Calculations on Ga3AlO6 [R3] (-1% (0001) biaxial strain) with HSE06@PBE yield a calculated band gap of 4.8 eV. In the lab, Al0.5Ga1.5O3 (alloy, monoclinic beta, C2/m) shows a band gap of 5.15 eV (film, XPS energy loss onset).

With WC, we obtain for BaBi2Pb [P4/mmm] a calculated band gap of 0.0 eV.

With r2SCAN, we obtain for Mg4GeSiO8 [F-43m] a calculated band gap of 4.8 eV.

With PBE, we obtain for Sc2In3AlN6 [Pmmm] a calculated band gap of 0.7 eV.

With PBE0@PBE, we obtain for rock-salt RbBr [Fm-3m] (+1.5% (110) biaxial strain) a calculated band gap of 6.0 eV. When unstrained RbBr (NaCl structure, Fm-3m) is measured, the band gap is 7.2 eV.

With HSE06, we obtain for a sheet of SnSe2 a calculated band gap of 1.5 eV.

Calculations on MgZnTe2 [P-4m2] with GW (G0W0 from PBE) yield a calculated band gap of 2.3 eV.

Calculations on InGaAlAs3 [P3m1] with r2SCAN yield a calculated band gap of 0.6 eV.

Calculations on HfNbSi2O8 [P2] (uniaxially strained by -3.6% along [100]) with PBEsol yield a calculated band gap of 0.0 eV.

Calculations on B2SbAs [P-4m2] with GW (G0W0 from PBE) yield a calculated band gap of 1.3 eV.

Calculations on Bi2Te3 [R-3m] (+2% equibiaxial strain in (0001), other strain components zero) with LDA (remark: doubtful: the gap is so narrow that the bands may be crossed or inverted) yield a calculated band gap of 0.1 eV. In the lab, unstrained Bi2Te3 (rhombohedral, R-3m) shows a band gap of 0.14 eV.

With PBE, we obtain for ZrNbO4 [R-3m] (uniaxially strained by -1.5% along [11-20]) a calculated band gap of 0.0 eV.

Calculations on Cd5HgTe6 [P3m1] with HSE06+D3(BJ)-ATM yield a calculated band gap of 1.2 eV.

With GLLB-SC, we obtain for perovskite BaZrS3 a calculated band gap of 2.2 eV. When it is measured, the band gap is 1.92 eV (single crystal, 295 K, band-to-band photoluminescence).

With rev-vdW-DF2, we obtain for WNbP2Br2 [P-6m2] (-0.8% (0001) biaxial strain) a calculated band gap of 0.0 eV.

Calculations on Zn2LaSbO6 [R-3] with HSE06@PBE yield a calculated band gap of 4.6 eV.

With HSE03, we obtain for Ta3VN4O4 [Cm] a calculated band gap of 2.2 eV.

With HSE06@PBE, we obtain for InGaN2 [P3m1] (+1.5% (0001) biaxial strain) a calculated band gap of 1.3 eV. Experiment gives In0.5Ga0.5N (alloy, wurtzite, P63mc) a band gap of 1.75 eV (film, 295 K, optical absorption).

Calculations on Hf2ZrS2Se4 [Cm] (external pressure of 4 GPa) with r2SCAN+D3(BJ) yield a calculated band gap of 0.5 eV.

Calculations on Hf2S3O [P21] (-1.2% (001) biaxial strain) with HSE06@PBE yield a calculated band gap of 2.3 eV.

With LDA, we obtain for Pb2Sn4Se3Te3 [P2/m] a calculated band gap of 0.0 eV.

Calculations on Pb4SiGe5 [Imm2] with LAK yield a calculated band gap of 0.0 eV.

With PBEsol, we obtain for Na4BN2Cl [P4/mmm] (in the unit cell of Cu4BN2Cl) a calculated band gap of 0.3 eV.

Calculations on Ta2WMoS8 [Cm] (+2.4% biaxial strain in the (001) plane) with r2SCAN+D3(BJ) yield a calculated band gap of 0.0 eV.